Relaxed structures from a DFT study of Fe on Si's site in Si2CN4 (Aea2)

They can include metastable forms and reference structures, such as a clean host or a free molecule. Learned potentials proposed many of the starting structures, and made any amorphous part.

A periodic cell (C24FeN96Si47, charge -2, atomic moments summing to 3.7 μB), relaxed in r2SCAN with forces of up to 0.15 eV/Å left:
168
Lattice="0 -13.9259 0 0 0 -14.5487 10.9346 -6.963 -7.2743" pbc="T T T"
C 10.622 -7.122 -21.436
N 10.321 -19.897 -21.318
N 10.145 -16.752 -21.006
Si 7.654 -18.065 -19.387
Si 10.338 -16.649 -19.366
Si 8.769 -9.764 -19.424
N 8.415 -8.138 -19.162
C 8.182 -6.954 -19.158
N 7.919 -5.782 -19.075
C 10.896 -13.901 -18.938
N 10.62 -15.062 -18.775
N 7.547 -10.726 -18.658
N 10.27 -10.137 -18.654
N 8.85 -17.127 -18.589
Si 7.707 -11.105 -16.989
Si 4.946 -9.809 -16.984
Si 10.425 -9.753 -16.987
Si 5.98 -4.158 -16.962
Si 8.7 -16.755 -16.935
C 8.193 -13.936 -16.717
N 8.111 -12.731 -16.745
N 5.34 -8.179 -16.733
N 10.787 -8.124 -16.728
C 5.465 -6.981 -16.746
N 5.593 -5.782 -16.701
N 8.269 -15.137 -16.626
N 3.445 -10.186 -16.254
N 7.488 -17.739 -16.195
N 10.228 -17.093 -16.202
N 6.191 -10.762 -16.241
N 8.914 -10.126 -16.229
N 4.768 -3.185 -16.214
Si 6.03 -11.093 -14.557
Si 3.264 -9.839 -14.566
Si 8.759 -9.777 -14.55
Si 7.649 -18.069 -14.521
Si 4.918 -16.732 -14.544
Si 10.393 -16.741 -14.535
Fe 0.343 -11.3 -14.484
Si 2.23 -4.203 -14.528
N 2.948 -8.172 -14.384
N 5.313 -15.108 -14.293
N 10.755 -15.106 -14.276
C 5.483 -13.915 -14.318
C 10.928 -13.914 -14.318
N 5.665 -12.724 -14.283
N 8.38 -8.153 -14.28
C 2.826 -6.98 -14.33
C 8.2 -6.96 -14.29
N 2.734 -5.776 -14.217
N 8.019 -5.77 -14.237
N 0.058 -1.341 -14.229
N 6.133 -17.701 -13.786
N 8.873 -17.099 -13.794
N 2.146 -10.784 -13.787
N 7.554 -10.755 -13.807
N 4.839 -10.103 -13.828
N 10.271 -10.127 -13.796
N 0.695 -3.926 -13.801
N 3.403 -3.148 -13.798
Si 2.176 -11.065 -12.156
Si 8.739 -16.743 -12.111
Si 7.693 -11.093 -12.124
Si 4.939 -9.773 -12.144
Si 10.434 -9.789 -12.11
Si 0.555 -4.163 -12.111
Si 5.988 -4.129 -12.11
Si 3.26 -2.767 -12.125
N 8.356 -15.11 -11.862
C 8.211 -13.915 -11.882
N 5.321 -8.144 -11.857
C 5.461 -6.947 -11.881
N 2.922 -15.073 -11.84
C 2.702 -13.882 -11.831
N 8.065 -12.717 -11.846
N 10.848 -8.179 -11.835
N 5.603 -5.75 -11.841
N 2.491 -12.702 -11.74
N 0.239 -5.766 -11.736
N 7.505 -17.701 -11.371
N 10.248 -17.106 -11.397
N 0.67 -10.659 -11.38
N 6.172 -10.735 -11.39
N 3.44 -10.134 -11.37
N 8.908 -10.121 -11.374
N 2.059 -3.746 -11.366
N 4.775 -3.152 -11.372
Si 7.67 -18.071 -9.691
Si 10.459 -16.885 -9.671
Si 4.936 -16.726 -9.696
Si 0.523 -11.054 -9.724
Si 6.019 -11.087 -9.713
Si 3.284 -9.768 -9.71
Si 8.78 -9.784 -9.685
Si 2.215 -4.121 -9.7
C 0.006 -13.888 -9.49
C 5.468 -13.904 -9.469
N 0.157 -12.694 -9.458
C 8.225 -6.973 -9.455
C 2.757 -6.941 -9.46
N 7.943 -5.803 -9.494
N 10.839 -15.234 -9.401
N 5.269 -15.091 -9.444
N 5.662 -12.715 -9.433
N 2.941 -8.132 -9.421
N 8.487 -8.15 -9.377
N 2.579 -5.749 -9.434
N 2.041 -10.706 -8.96
N 7.527 -10.725 -8.961
N 4.799 -10.133 -8.959
N 6.153 -17.682 -8.941
N 8.903 -17.156 -8.944
N 10.27 -10.234 -8.95
N 0.703 -3.754 -8.946
N 3.425 -3.158 -8.938
Si 8.702 -16.675 -7.28
N 7.98 -15.113 -7.298
Si 2.203 -11.075 -7.29
Si 7.695 -11.104 -7.286
Si 4.962 -9.767 -7.289
Si 10.462 -9.84 -7.271
Si 0.546 -4.131 -7.277
Si 6 -4.118 -7.262
Si 3.266 -2.8 -7.266
C 8.034 -13.918 -7.17
C 2.727 -13.905 -7.056
N 2.582 -12.709 -7.05
C 5.469 -6.944 -7.051
N 2.873 -15.102 -7.008
N 8.068 -12.718 -6.999
N 5.342 -8.143 -7.02
N 0.166 -5.757 -7.027
N 5.588 -5.745 -7.025
N 3.444 -10.124 -6.557
N 7.502 -17.699 -6.508
N 0.693 -10.731 -6.531
N 6.175 -10.738 -6.539
N 8.914 -10.151 -6.538
N 2.056 -3.778 -6.521
N 4.773 -3.155 -6.51
Si 6.039 -11.098 -4.864
Si 3.301 -9.798 -4.874
Si 4.921 -16.733 -4.83
Si 0.552 -11.1 -4.845
Si 2.209 -4.16 -4.848
N 0.176 -12.747 -4.665
N 5.267 -15.101 -4.562
C 0.043 -13.941 -4.634
C 5.479 -13.915 -4.606
N 5.691 -12.73 -4.594
N 2.93 -8.168 -4.6
C 2.77 -6.976 -4.633
N 2.617 -5.78 -4.614
N 2.108 -10.788 -4.172
N 6.131 -17.697 -4.082
N 4.817 -10.144 -4.121
N 0.69 -3.838 -4.097
N 3.407 -3.181 -4.089
Si 2.229 -11.176 -2.473
Si 0.542 -4.248 -2.42
Si 3.236 -2.854 -2.403
N 2.807 -12.781 -2.337
C 2.803 -13.978 -2.239
C 0.044 -7.079 -2.184
N 0.184 -5.874 -2.195
N 2.82 -15.182 -2.098
N 0.699 -10.977 -1.872
N 2.059 -3.878 -1.669

A periodic cell (C24FeN96Si47, atomic moments summing to 3.7 μB), relaxed in r2SCAN:
168
Lattice="0 -13.9259 0 0 0 -14.5487 10.9346 -6.963 -7.2743" pbc="T T T"
N 10.886 -8.238 -21.669
C 10.694 -7.043 -21.626
N 10.547 -19.773 -21.482
N 10.178 -16.902 -21.008
Si 7.649 -18.047 -19.375
Si 8.733 -9.752 -19.415
Si 10.351 -16.661 -19.344
N 8.362 -8.124 -19.194
C 8.183 -6.932 -19.164
N 8.002 -5.745 -19.074
C 10.899 -13.875 -19.031
N 10.707 -15.061 -18.938
N 7.513 -10.719 -18.664
N 10.247 -10.095 -18.657
N 8.843 -17.072 -18.608
Si 7.677 -11.09 -16.99
Si 4.939 -9.779 -16.997
Si 10.397 -9.745 -16.976
Si 5.981 -4.143 -16.961
Si 8.695 -16.727 -16.937
C 10.919 -20.853 -16.739
C 8.182 -13.912 -16.715
N 8.064 -12.712 -16.734
N 5.317 -8.159 -16.718
N 10.763 -8.123 -16.695
C 5.458 -6.962 -16.739
N 5.6 -5.767 -16.697
N 8.3 -15.11 -16.634
N 3.423 -10.146 -16.259
N 7.489 -17.713 -16.201
N 10.222 -17.082 -16.21
N 6.155 -10.748 -16.245
N 8.881 -10.114 -16.232
N 4.76 -3.181 -16.213
Si 5.997 -11.107 -14.57
Si 3.26 -9.784 -14.589
Si 8.728 -9.771 -14.552
Si 7.65 -18.066 -14.529
Si 4.92 -16.743 -14.541
Si 10.387 -16.731 -14.536
Fe 0.414 -11.188 -14.546
Si 2.204 -4.164 -14.534
N 5.297 -15.118 -14.278
N 10.762 -15.11 -14.255
C 5.463 -13.925 -14.319
C 10.927 -13.917 -14.311
N 5.631 -12.732 -14.298
N 2.875 -8.167 -14.323
N 8.353 -8.149 -14.272
C 2.744 -6.97 -14.313
C 8.189 -6.955 -14.294
N 8.026 -5.762 -14.253
N 2.62 -5.774 -14.238
N 6.135 -17.709 -13.784
N 8.869 -17.093 -13.789
N 2.061 -10.744 -13.817
N 7.505 -10.742 -13.813
N 4.771 -10.142 -13.824
N 10.239 -10.14 -13.803
N 0.678 -3.838 -13.796
N 3.404 -3.165 -13.793
Si 8.725 -16.744 -12.112
Si 2.158 -11.072 -12.127
Si 7.657 -11.103 -12.137
Si 4.916 -9.778 -12.144
Si 10.402 -9.795 -12.125
Si 0.53 -4.12 -12.105
Si 5.987 -4.138 -12.108
Si 3.264 -2.789 -12.119
N 2.924 -15.081 -11.862
C 2.708 -13.896 -11.9
C 8.195 -13.924 -11.879
N 2.494 -12.71 -11.879
N 8.021 -12.73 -11.873
N 5.289 -8.15 -11.896
C 5.45 -6.955 -11.898
N 8.371 -15.115 -11.822
N 10.792 -8.178 -11.84
N 5.611 -5.762 -11.842
N 0.155 -5.724 -11.773
N 7.505 -17.71 -11.361
N 10.245 -17.119 -11.386
N 0.655 -10.689 -11.375
N 6.139 -10.74 -11.394
N 3.404 -10.131 -11.387
N 8.878 -10.14 -11.386
N 2.042 -3.742 -11.368
N 4.775 -3.162 -11.366
Si 7.657 -18.087 -9.687
Si 10.415 -16.807 -9.701
Si 4.934 -16.727 -9.69
Si 0.508 -11.069 -9.702
Si 5.981 -11.091 -9.716
Si 3.251 -9.756 -9.713
Si 8.74 -9.799 -9.707
Si 2.198 -4.117 -9.696
C 5.455 -13.908 -9.466
N 2.89 -8.13 -9.454
C 8.207 -6.983 -9.458
C 2.73 -6.936 -9.475
N 7.962 -5.805 -9.459
N 10.809 -15.196 -9.382
N 5.3 -15.102 -9.43
N 0.142 -12.697 -9.449
N 5.61 -12.713 -9.441
N 8.453 -8.163 -9.399
N 2.571 -5.741 -9.437
N 2.028 -10.714 -8.96
N 7.494 -10.731 -8.967
N 10.236 -10.235 -8.961
N 4.769 -10.117 -8.971
N 0.68 -3.755 -8.957
N 6.151 -17.693 -8.935
N 8.908 -17.168 -8.927
N 3.42 -3.159 -8.942
Si 8.689 -16.712 -7.27
Si 2.193 -11.087 -7.289
Si 7.658 -11.086 -7.292
Si 10.407 -9.854 -7.298
Si 4.929 -9.758 -7.296
Si 0.526 -4.134 -7.286
Si 5.983 -4.123 -7.258
Si 3.253 -2.797 -7.268
N 8.168 -15.105 -7.168
C 8.113 -13.904 -7.113
N 2.868 -15.102 -6.997
C 2.723 -13.906 -7.045
N 2.579 -12.71 -7.034
N 8.044 -12.704 -7.011
N 5.312 -8.137 -7.028
C 5.452 -6.94 -7.042
N 0.159 -5.761 -7.032
N 5.591 -5.744 -6.995
N 3.415 -10.116 -6.55
N 7.496 -17.701 -6.504
N 0.678 -10.742 -6.533
N 6.147 -10.726 -6.544
N 8.886 -10.131 -6.54
N 2.037 -3.774 -6.529
N 4.766 -3.149 -6.512
Si 0.533 -11.121 -4.861
Si 6.003 -11.092 -4.87
Si 3.266 -9.779 -4.873
Si 2.196 -4.152 -4.859
Si 4.913 -16.729 -4.831
C 5.456 -13.911 -4.608
N 0.165 -12.751 -4.609
N 5.647 -12.722 -4.611
N 2.875 -8.165 -4.581
C 2.732 -6.969 -4.623
N 2.59 -5.773 -4.604
C 0.01 -0.02 -4.617
N 5.265 -15.1 -4.544
N 6.127 -17.699 -4.085
N 2.071 -10.783 -4.147
N 4.784 -10.129 -4.124
N 0.675 -3.82 -4.108
N 3.399 -3.182 -4.092
Si 2.246 -11.155 -2.473
Si 0.534 -4.213 -2.439
Si 3.24 -2.849 -2.413
C 2.765 -13.962 -2.202
N 2.7 -12.759 -2.217
C 0.028 -7.04 -2.183
N 0.185 -5.845 -2.195
N 2.836 -15.162 -2.123
N 0.711 -10.863 -1.8
N 2.039 -3.841 -1.67

A periodic cell (C24FeN96Si47, charge +2, atomic moments summing to 1.9 μB), relaxed in r2SCAN:
168
Lattice="0 -13.9259 0 0 0 -14.5487 10.9346 -6.963 -7.2743" pbc="T T T"
N 10.743 -8.202 -21.565
C 10.885 -7.017 -21.541
N 10.243 -16.999 -21.075
Si 7.678 -18.067 -19.403
Si 10.417 -16.714 -19.353
Si 8.73 -9.782 -19.398
N 8.37 -8.151 -19.167
C 8.213 -6.956 -19.183
N 10.821 -15.107 -19.128
N 8.07 -5.76 -19.148
N 8.895 -17.09 -18.657
N 7.513 -10.744 -18.657
N 10.252 -10.129 -18.659
Si 8.735 -16.736 -16.971
Si 7.677 -11.107 -16.982
Si 4.967 -9.763 -17
Si 10.408 -9.777 -16.977
Si 6.009 -4.137 -16.985
N 8.367 -15.115 -16.708
C 8.207 -13.921 -16.739
N 8.05 -12.727 -16.712
N 10.78 -8.154 -16.716
N 5.317 -8.147 -16.703
C 5.476 -6.952 -16.742
N 5.628 -5.759 -16.714
N 7.523 -17.713 -16.235
N 10.255 -17.094 -16.234
N 6.159 -10.746 -16.237
N 3.443 -10.133 -16.249
N 8.892 -10.135 -16.235
N 4.791 -3.169 -16.236
Si 7.678 -18.072 -14.559
Si 4.95 -16.741 -14.56
Si 10.411 -16.734 -14.555
Fe 0.506 -11.122 -14.558
Si 6.009 -11.118 -14.566
Si 8.736 -9.773 -14.56
Si 3.309 -9.73 -14.594
Si 2.217 -4.125 -14.563
N 5.312 -15.117 -14.285
N 10.785 -15.115 -14.284
C 5.47 -13.925 -14.316
N 5.619 -12.728 -14.285
N 8.358 -8.155 -14.284
N 2.882 -8.144 -14.303
C 8.205 -6.96 -14.317
C 2.729 -6.945 -14.329
N 2.571 -5.757 -14.299
N 8.05 -5.766 -14.287
N 0.078 -12.768 -14.177
N 6.163 -17.709 -13.811
N 8.893 -17.096 -13.812
N 2.073 -10.708 -13.814
N 7.513 -10.743 -13.811
N 4.775 -10.147 -13.811
N 10.251 -10.134 -13.812
N 0.698 -3.789 -13.803
N 3.432 -3.175 -13.808
Si 8.727 -16.738 -12.142
Si 2.208 -11.105 -12.102
Si 7.67 -11.107 -12.135
Si 4.94 -9.78 -12.126
Si 10.402 -9.771 -12.139
Si 0.545 -4.123 -12.117
Si 6.005 -4.145 -12.137
Si 3.284 -2.824 -12.131
N 2.584 -12.728 -11.96
C 10.931 -20.88 -11.879
N 2.898 -15.115 -11.891
C 2.745 -13.926 -11.945
C 8.203 -13.924 -11.893
N 8.047 -12.729 -11.869
N 5.302 -8.156 -11.886
N 10.772 -8.147 -11.855
C 5.466 -6.961 -11.907
C 0.022 -6.944 -11.885
N 0.164 -5.752 -11.866
N 5.626 -5.768 -11.871
N 8.362 -15.119 -11.848
N 7.524 -17.721 -11.391
N 10.256 -17.086 -11.389
N 0.689 -10.753 -11.382
N 6.153 -10.748 -11.387
N 3.42 -10.137 -11.38
N 8.888 -10.135 -11.387
N 2.058 -3.773 -11.379
N 4.794 -3.172 -11.383
Si 7.67 -18.085 -9.721
Si 4.949 -16.74 -9.705
Si 10.373 -16.688 -9.734
Si 0.534 -11.109 -9.691
Si 5.992 -11.107 -9.711
Si 3.264 -9.768 -9.697
Si 8.727 -9.78 -9.715
Si 2.214 -4.136 -9.701
C 0.004 -13.924 -9.47
C 5.477 -13.924 -9.466
C 2.736 -6.954 -9.468
C 8.221 -6.963 -9.458
N 5.33 -15.119 -9.437
N 10.77 -15.098 -9.403
N 0.164 -12.73 -9.444
N 5.627 -12.728 -9.433
N 2.888 -8.15 -9.436
N 8.381 -8.156 -9.418
N 2.582 -5.76 -9.444
N 8.075 -5.767 -9.425
N 6.167 -17.716 -8.96
N 8.895 -17.107 -8.965
N 2.051 -10.748 -8.958
N 7.509 -10.742 -8.962
N 10.247 -10.154 -8.961
N 4.78 -10.132 -8.962
N 0.694 -3.78 -8.96
N 3.434 -3.171 -8.958
Si 8.69 -16.723 -7.309
Si 2.206 -11.109 -7.279
Si 7.646 -11.095 -7.291
Si 10.383 -9.866 -7.287
Si 4.932 -9.776 -7.285
Si 6 -4.154 -7.286
Si 0.538 -4.141 -7.283
Si 3.277 -2.81 -7.283
C 8.194 -13.911 -7.053
N 2.905 -15.115 -7.008
N 8.351 -15.109 -7.027
C 2.745 -13.921 -7.038
N 2.585 -12.726 -7.005
N 8.033 -12.723 -7.022
N 5.318 -8.16 -7.006
C 0.008 -6.957 -7.042
C 5.477 -6.966 -7.037
N 0.165 -5.763 -7.011
N 5.64 -5.772 -7.004
N 7.53 -17.715 -6.537
N 0.688 -10.751 -6.533
N 6.144 -10.753 -6.536
N 8.884 -10.164 -6.528
N 3.416 -10.125 -6.536
N 2.056 -3.781 -6.539
N 4.795 -3.175 -6.537
Si 4.948 -16.74 -4.863
Si 0.532 -11.11 -4.863
Si 5.998 -11.11 -4.858
Si 3.271 -9.757 -4.866
Si 2.209 -4.134 -4.865
N 5.318 -15.117 -4.587
C 5.47 -13.923 -4.615
N 0.156 -12.721 -4.555
N 5.622 -12.727 -4.58
N 2.878 -8.149 -4.568
C 2.725 -6.953 -4.607
N 2.567 -5.759 -4.575
N 6.166 -17.71 -4.113
N 2.057 -10.751 -4.11
N 4.785 -10.127 -4.119
N 0.693 -3.769 -4.116
N 3.431 -3.172 -4.114
Si 2.26 -11.117 -2.452
Si 0.552 -4.124 -2.449
Si 3.285 -2.817 -2.442
N 2.906 -15.111 -2.168
C 2.724 -13.925 -2.18
C 0.018 -6.941 -2.179
N 0.193 -5.755 -2.156
N 2.525 -12.733 -2.114
N 0.725 -10.668 -1.71
N 2.055 -3.764 -1.686

A periodic cell (C24FeN96Si47, charge -1, atomic moments summing to 4.6 μB), relaxed in r2SCAN with forces of up to 0.11 eV/Å left:
168
Lattice="0 -13.9259 0 0 0 -14.5487 10.9346 -6.963 -7.2743" pbc="T T T"
C 10.804 -7.096 -21.418
N 10.675 -19.841 -21.232
N 10.17 -16.839 -21.025
Si 7.664 -18.076 -19.391
Si 10.361 -16.682 -19.364
Si 8.768 -9.777 -19.415
N 8.417 -8.15 -19.156
C 8.202 -6.964 -19.162
N 7.971 -5.785 -19.099
C 10.911 -13.914 -18.991
N 10.663 -15.085 -18.865
N 7.541 -10.739 -18.664
N 10.276 -10.143 -18.659
N 8.863 -17.122 -18.61
Si 7.702 -11.116 -16.992
Si 4.951 -9.815 -16.977
Si 10.423 -9.769 -16.986
Si 5.994 -4.173 -16.97
Si 8.707 -16.758 -16.948
N 8.122 -12.739 -16.761
C 8.203 -13.943 -16.729
N 5.339 -8.191 -16.706
N 10.79 -8.141 -16.725
C 5.473 -6.994 -16.739
N 5.609 -5.796 -16.711
N 8.281 -15.144 -16.637
N 7.505 -17.75 -16.209
N 10.237 -17.096 -16.218
N 6.185 -10.78 -16.237
N 3.438 -10.18 -16.241
N 8.911 -10.14 -16.231
N 4.774 -3.212 -16.218
Si 6.029 -11.126 -14.555
Si 3.284 -9.848 -14.552
Si 8.755 -9.793 -14.552
Si 7.66 -18.091 -14.536
Si 4.928 -16.762 -14.547
Si 10.398 -16.749 -14.545
Fe 0.419 -11.211 -14.512
Si 2.225 -4.208 -14.545
N 5.308 -15.138 -14.281
N 10.763 -15.119 -14.277
C 5.481 -13.945 -14.312
C 10.933 -13.926 -14.317
N 5.659 -12.753 -14.281
N 2.92 -8.208 -14.302
N 8.365 -8.174 -14.274
C 2.791 -7.012 -14.323
C 8.203 -6.979 -14.293
N 2.677 -5.81 -14.283
N 0.044 -1.333 -14.281
N 8.041 -5.786 -14.247
N 6.146 -17.729 -13.79
N 8.878 -17.109 -13.806
N 2.149 -10.822 -13.774
N 7.55 -10.777 -13.808
N 4.836 -10.134 -13.817
N 10.27 -10.141 -13.802
N 0.692 -3.918 -13.808
N 3.415 -3.193 -13.798
Si 8.729 -16.753 -12.129
Si 2.203 -11.099 -12.119
Si 7.691 -11.112 -12.125
Si 4.949 -9.791 -12.136
Si 10.425 -9.789 -12.122
Si 0.557 -4.168 -12.116
Si 5.995 -4.15 -12.113
Si 3.268 -2.8 -12.13
N 2.914 -15.101 -11.872
N 8.351 -15.127 -11.859
C 8.207 -13.931 -11.881
N 5.328 -8.164 -11.858
N 10.812 -8.169 -11.853
C 5.473 -6.968 -11.878
C 2.721 -13.909 -11.834
N 8.061 -12.735 -11.841
N 0.224 -5.774 -11.755
N 5.617 -5.772 -11.834
N 2.535 -12.724 -11.726
N 7.514 -17.718 -11.372
N 10.244 -17.104 -11.404
N 0.684 -10.693 -11.38
N 6.175 -10.749 -11.382
N 3.443 -10.137 -11.37
N 8.906 -10.139 -11.379
N 2.063 -3.771 -11.373
N 4.783 -3.169 -11.375
Si 7.677 -18.081 -9.694
Si 10.425 -16.81 -9.708
Si 4.945 -16.74 -9.701
Si 0.53 -11.079 -9.714
Si 6.014 -11.101 -9.706
Si 3.281 -9.775 -9.707
Si 8.765 -9.797 -9.696
Si 2.219 -4.133 -9.702
C 0.006 -13.906 -9.483
C 5.481 -13.921 -9.465
N 0.156 -12.711 -9.45
C 2.757 -6.951 -9.461
C 8.225 -6.978 -9.46
N 8.014 -5.793 -9.454
N 10.804 -15.18 -9.43
N 5.304 -15.111 -9.443
N 5.655 -12.729 -9.425
N 8.431 -8.166 -9.411
N 2.927 -8.144 -9.426
N 2.589 -5.758 -9.434
N 2.047 -10.725 -8.957
N 7.526 -10.743 -8.957
N 10.263 -10.211 -8.954
N 4.796 -10.135 -8.957
N 0.703 -3.775 -8.955
N 6.16 -17.705 -8.946
N 8.9 -17.133 -8.947
N 3.435 -3.171 -8.944
Si 8.695 -16.693 -7.279
Si 2.207 -11.092 -7.286
Si 7.69 -11.098 -7.281
Si 10.452 -9.851 -7.278
Si 4.956 -9.777 -7.285
Si 0.547 -4.144 -7.283
Si 6.002 -4.135 -7.267
Si 3.27 -2.81 -7.27
N 8.065 -15.113 -7.204
C 2.733 -13.917 -7.052
C 8.083 -13.913 -7.122
N 2.883 -15.113 -7.008
N 2.582 -12.722 -7.037
N 8.079 -12.711 -6.99
N 5.326 -8.151 -7.015
C 5.465 -6.954 -7.047
N 0.169 -5.769 -7.024
N 5.6 -5.757 -7.02
N 7.512 -17.718 -6.516
N 0.693 -10.745 -6.533
N 6.175 -10.739 -6.535
N 3.438 -10.13 -6.548
N 8.915 -10.144 -6.538
N 2.059 -3.792 -6.529
N 4.781 -3.166 -6.52
Si 0.546 -11.106 -4.852
Si 6.028 -11.109 -4.862
Si 3.292 -9.799 -4.866
Si 2.214 -4.16 -4.854
Si 4.934 -16.746 -4.838
N 5.299 -15.12 -4.562
C 0.024 -13.935 -4.624
C 5.483 -13.93 -4.614
N 0.17 -12.74 -4.617
N 5.668 -12.739 -4.608
N 2.919 -8.172 -4.593
C 2.758 -6.979 -4.627
N 2.599 -5.784 -4.605
N 6.143 -17.72 -4.093
N 2.086 -10.777 -4.147
N 4.807 -10.152 -4.113
N 0.695 -3.819 -4.11
N 3.419 -3.188 -4.096
Si 2.215 -11.149 -2.458
Si 0.544 -4.204 -2.435
Si 3.255 -2.851 -2.412
C 2.763 -13.966 -2.207
N 2.671 -12.768 -2.236
C 0.021 -7.025 -2.2
N 0.17 -5.827 -2.191
N 2.863 -15.167 -2.12
N 0.684 -10.864 -1.817
N 2.057 -3.853 -1.676

A periodic cell (C24FeN96Si47, charge +1, atomic moments summing to 2.8 μB), relaxed in r2SCAN with forces of up to 0.11 eV/Å left:
168
Lattice="0 -13.9259 0 0 0 -14.5487 10.9346 -6.963 -7.2743" pbc="T T T"
N 10.809 -8.183 -21.593
C 10.754 -6.989 -21.467
N 10.681 -19.706 -21.302
N 10.23 -16.944 -21.064
Si 7.669 -18.062 -19.391
Si 10.393 -16.699 -19.358
Si 8.727 -9.768 -19.401
N 8.341 -8.146 -19.161
C 8.19 -6.95 -19.163
N 10.767 -15.085 -19.077
C 10.925 -13.89 -19.129
N 8.04 -5.756 -19.109
N 7.519 -10.743 -18.658
N 10.251 -10.106 -18.659
N 8.882 -17.087 -18.641
Si 8.723 -16.731 -16.961
Si 7.676 -11.102 -16.981
Si 4.957 -9.764 -16.997
Si 10.404 -9.763 -16.975
Si 6 -4.137 -16.975
C 10.931 -20.873 -16.745
N 8.348 -15.112 -16.69
C 8.198 -13.917 -16.727
N 8.049 -12.721 -16.703
N 5.316 -8.148 -16.703
N 10.778 -8.141 -16.707
C 5.47 -6.952 -16.737
N 5.619 -5.758 -16.704
N 7.512 -17.707 -16.222
N 10.246 -17.085 -16.226
N 6.157 -10.742 -16.238
N 3.432 -10.124 -16.25
N 8.889 -10.127 -16.233
N 4.78 -3.173 -16.226
Si 4.938 -16.741 -14.551
Si 6.003 -11.114 -14.566
Si 3.286 -9.751 -14.588
Si 8.732 -9.774 -14.555
Si 2.207 -4.136 -14.553
Si 7.67 -18.073 -14.548
Si 10.404 -16.732 -14.548
Fe 0.46 -11.173 -14.541
N 5.306 -15.117 -14.278
N 10.783 -15.113 -14.275
C 5.464 -13.924 -14.312
N 5.616 -12.728 -14.284
N 2.861 -8.159 -14.28
N 8.355 -8.156 -14.276
C 2.71 -6.961 -14.31
C 8.202 -6.96 -14.307
N 2.557 -5.769 -14.279
N 8.049 -5.766 -14.276
N 6.154 -17.707 -13.802
N 8.887 -17.096 -13.804
N 2.073 -10.753 -13.83
N 7.509 -10.745 -13.81
N 4.77 -10.145 -13.814
N 10.248 -10.134 -13.806
N 0.69 -3.785 -13.8
N 3.422 -3.18 -13.799
Si 8.725 -16.739 -12.132
Si 2.191 -11.101 -12.117
Si 7.667 -11.106 -12.133
Si 4.932 -9.783 -12.131
Si 10.4 -9.775 -12.132
Si 0.535 -4.113 -12.116
Si 6.002 -4.148 -12.128
Si 3.278 -2.819 -12.122
N 2.914 -15.11 -11.864
C 2.726 -13.924 -11.921
C 8.206 -13.922 -11.886
N 2.528 -12.733 -11.93
N 8.047 -12.728 -11.862
N 5.296 -8.16 -11.877
N 10.777 -8.153 -11.851
C 5.462 -6.966 -11.899
N 5.624 -5.773 -11.862
N 8.366 -15.117 -11.843
N 0.146 -5.736 -11.847
N 7.518 -17.716 -11.378
N 10.252 -17.09 -11.383
N 0.682 -10.723 -11.383
N 6.149 -10.747 -11.387
N 3.415 -10.149 -11.381
N 8.883 -10.136 -11.383
N 2.048 -3.769 -11.375
N 4.787 -3.18 -11.374
Si 7.668 -18.079 -9.706
Si 4.942 -16.741 -9.699
Si 10.39 -16.713 -9.716
Si 0.524 -11.094 -9.696
Si 5.993 -11.106 -9.71
Si 3.26 -9.771 -9.701
Si 8.729 -9.779 -9.711
Si 2.206 -4.132 -9.698
C 5.471 -13.924 -9.463
N 0.152 -12.715 -9.452
N 2.885 -8.149 -9.453
C 2.73 -6.953 -9.477
C 8.215 -6.963 -9.455
N 5.319 -15.118 -9.433
N 10.783 -15.112 -9.405
N 5.624 -12.728 -9.433
N 8.38 -8.156 -9.414
N 2.573 -5.759 -9.446
N 8.057 -5.768 -9.43
N 8.894 -17.107 -8.954
N 2.043 -10.744 -8.959
N 7.507 -10.739 -8.959
N 10.244 -10.151 -8.957
N 4.778 -10.132 -8.964
N 0.687 -3.776 -8.959
N 6.162 -17.707 -8.948
N 3.429 -3.173 -8.949
Si 8.691 -16.721 -7.293
Si 2.201 -11.104 -7.281
Si 7.655 -11.086 -7.285
Si 4.932 -9.772 -7.288
Si 10.393 -9.827 -7.286
Si 0.532 -4.138 -7.281
Si 5.999 -4.146 -7.274
Si 3.269 -2.809 -7.275
C 8.178 -13.906 -7.054
N 2.895 -15.113 -7.008
N 8.297 -15.107 -7.039
C 2.737 -13.918 -7.042
N 2.58 -12.724 -7.014
N 8.045 -12.713 -7.014
N 5.31 -8.153 -7.017
C 0.004 -6.955 -7.037
C 5.467 -6.959 -7.041
N 0.16 -5.76 -7.011
N 5.626 -5.765 -7.004
N 7.521 -17.713 -6.523
N 0.685 -10.748 -6.53
N 6.149 -10.741 -6.537
N 3.417 -10.125 -6.542
N 8.886 -10.138 -6.531
N 2.048 -3.779 -6.532
N 4.785 -3.174 -6.527
Si 4.936 -16.735 -4.852
Si 0.534 -11.11 -4.857
Si 6.003 -11.104 -4.861
Si 3.273 -9.766 -4.867
Si 2.204 -4.14 -4.858
N 5.304 -15.111 -4.583
C -0.001 -13.921 -4.604
C 5.461 -13.917 -4.617
N 0.156 -12.726 -4.563
N 5.617 -12.722 -4.589
N 2.876 -8.155 -4.58
C 2.726 -6.959 -4.614
N 2.573 -5.764 -4.583
N 6.153 -17.703 -4.103
N 2.066 -10.765 -4.123
N 4.789 -10.125 -4.119
N 0.685 -3.784 -4.11
N 3.419 -3.169 -4.105
Si 2.245 -11.113 -2.453
Si 0.539 -4.137 -2.439
Si 3.27 -2.819 -2.43
N 2.88 -15.119 -2.154
C 2.73 -13.927 -2.179
C 0.01 -6.954 -2.176
N 0.169 -5.763 -2.153
N 2.571 -12.73 -2.13
N 0.711 -10.726 -1.732
N 2.047 -3.782 -1.679
